Compound & Symmetry & System & Functional & Remark & Result & observed \\
\hline
LaCo$_6$As$_2$ & No. 123 & - & DFT (PBEsol) & - & atomic volume 14.0 A^3/atom & - \\
Ba$_2$Hf$_{13}$O$_{22}$ & No. 64 & - & PET-OMat-S (machine-learned potential) & without LO-TO splitting & highest-frequency Γ mode without LO–TO splitting 605 cm⁻¹ & - \\
Sb2TeSeS & C2/m, monoclinic & - & PET-OMat-S+D3(BJ) (machine-learned potential) & - & G$_{VRH}$ 15.99 GPa; modulus of elasticity (Hill average) 40.87 GPa; VRH Poisson's ratio 0.278; longitudinal wave speed c$_L$ in a polycrystal 2.984 km/s; aggregate shear-wave velocity V$_S$ 1.655 km/s; Θ$_D$ (elastic) 182.0 K & - \\
BaIn6Sn2 & P4/mmm & - & DFT (PBEsol) & - & frequency of the lowest Γ-point optical mode (negative values denote imaginary frequencies) 21.12 cm⁻¹ & - \\
SnTi$_3$C$_2$Se$_2$ & No. 156 & at 4 GPa & N12 & - & electronic DOS in a window of about ±0.2 eV centered on the Fermi energy 0.380 states/eV per atom & - \\
HMnOI & No. 26 & - & DFT (r2SCAN) & - & hole effective mass (harmonic mean over directions) 0.551 m_e; largest atomic spin magnetic moment 4.524 Bohr magnetons & - \\
C$_6$H$_3$F$_3$ & No. 15 & at 3 GPa & HSE06+D3 & - & cell length a 7.626 Å; b lattice parameter 10.55 Å; lattice parameter c 6.466 Å; crystal density 1.959 g/cm^3; nearest-neighbor distance averaged over all atoms 1.208 Å; shortest bond length from H to its first coordination sphere 1.075 Å & C6H3F3 (C2/c): a = 7.424, b = 11.59, c = 7.047 Å (single crystal, 233 K, single-crystal X-ray diffraction, on the paper's own axes) \\
TiRu$_3$Al$_5$ & No. 44 & at 2.5 GPa & DFT (r2SCAN) & - & cell length a 4.168 Å; b lattice parameter 12.16 Å; lattice parameter c 5.833 Å; crystal density 5.459 g/cm^3; nearest-neighbor distance averaged over all atoms 2.496 Å; shortest bond length from Ti to its first coordination sphere 2.472 Å & - \\